Simulation summary

| crystal | symmetry | method | remark | formation energy [eV/atom] | experiment |
|---|---|---|---|---|---|
| CaIn₃Bi₂ | C2/c, no. 15 | HSE06 | doubtful: it includes the strain energy of another functional's geometry | -0.2 | - |
| Nb₂W₆Mo₃ | C2/m, no. 12 | PET-OMAD-S (machine-learned potential) | - | 0.0 | - |
| In4GaAs3Sb2 | Cm | PET-OMAD-S+D3(BJ) (machine-learned potential) | - | -0.1 | - |
| Ba₂EuReO₆ | Fm3̄m, no. 225 | r2SCAN | not the ground state; doubtful: it includes the strain energy of another functional's geometry | -2.8 | - |
| ScAl2Si | I-4m2 | PBEsol | - | -0.4 | - |
| YAu₃Ga₂ | C2/m, no. 12 | TM | doubtful: it includes the strain energy of another functional's geometry | -0.5 | - |
| Pb3Sn3TeSe5 | Cm | PBEsol | - | -0.5 | - |
| NiAg7Al8 | Pm-3m | LDA | - | -0.1 | - |
| Mn3Ni2 | P4/mmm | r2SCAN | - | -0.2 | - |
| Bi₂O₂Se | C2/c, no. 15 | HSE06 | - | -0.8 | Bi2O2Se (I4/mmm): formation enthalpy = -438 kJ/mol (give or take 0.035, at 298 K, from decomposition pressures) |
| CdPbHg6Se8 | Pm | r2SCAN | - | -0.3 | - |
| Sr₂MoAgO₆ | C2/m, no. 12 | PBEsol | - | -2.1 | - |
| TiTa₂Ru₅Al₂ | P4/mmm, no. 123 | MACE-MPA-0 (machine-learned potential) | - | -0.6 | - |
| LiAl₅S₄Se₄ | P4̄2m, no. 111 | MS2 | doubtful: it includes the strain energy of another functional's geometry | -1.1 | - |
| SrMg₂Zn₂In₂ | R3̄m, no. 166 | PET-MAD-S 1.6 (machine-learned potential) | - | -0.3 | - |
| GaLuO₃ | Cmcm, no. 63 | MACE-MPA-0 (machine-learned potential) | - | -2.9 | - |
| LiCrGe₂O₆ | C2/c, no. 15 | PBEsol | - | -1.8 | - |
| Co₈PdPtNi₄ | Pm, no. 6 | PET-OMat-S (machine-learned potential) | - | 0.1 | - |
| VMoNbS₆ | Cm, no. 8 | r²SCAN-L | doubtful: it includes the strain energy of another functional's geometry | -1.1 | - |
| Pt₃Cu | P4/mmm, no. 123 | HSE06 | doubtful: it includes the strain energy of another functional's geometry | -0.1 | - |
| Ca2Zn2SO3 | Pmm2 | WC | - | -1.9 | - |
| Ba3FeRuO8 | R3m | r2SCAN | - | -2.1 | - |
| K₂MgSnTe₄ | I4̄2m, no. 121 | SOGGA | - | -0.7 | - |
| HfZr₇N₈O₄ | Imm2, no. 44 | r2SCAN | - | -2.4 | - |
| HfTa₄Si₃ | I4/mcm, no. 140 | PET-OMat-S (machine-learned potential) | - | -0.5 | - |
| SrCaIr4In4 | Cmmm | PBEsol | - | -0.3 | - |
| CuTe2Se2 | C2/c | PBEsol | - | 0.0 | - |
| In₂Ga₄Te₃SSe₂ | Cm, no. 8 | rev-vdW-DF2 | - | -0.4 | - |
| Zr₂NiAsP | P6₃/mmc, no. 194 | r²SCAN+rVV10 | - | -1.3 | - |
| TiVO₃ | P2₁/m, no. 11 | LDA | doubtful: it includes the strain energy of another functional's geometry | -2.9 | - |
| CaCo₂SiP | I4mm, no. 107 | HSE06 | doubtful: it includes the strain energy of another functional's geometry | -0.6 | - |
| YScSi | I4/mmm, no. 139 | rMS-RPBEl | doubtful: it includes the strain energy of another functional's geometry | -0.7 | - |